Calculated properties

At the r²SCAN level, CrVO4-type InVO<sub>4</sub> ([100] axis strained uniaxially by -1.6%) shows a lattice constant a of 5.653 Å, a lattice constant b of 8.593 Å, a lattice constant c of 6.685 Å, a density of 4.699 g/cm³, a mean distance to the nearest neighbour of 1.774 Å and a shortest distance from V to its first shell of neighbours of 1.659 Å. Experimentally, InVO4 (Cmcm) has a = 5.765, b = 8.542, c = 6.592 Å (on the paper's own axes). Experimentally, unstrained InVO4 (phase not stated) has a density of 4.61 g/cm³ (crystalline phase).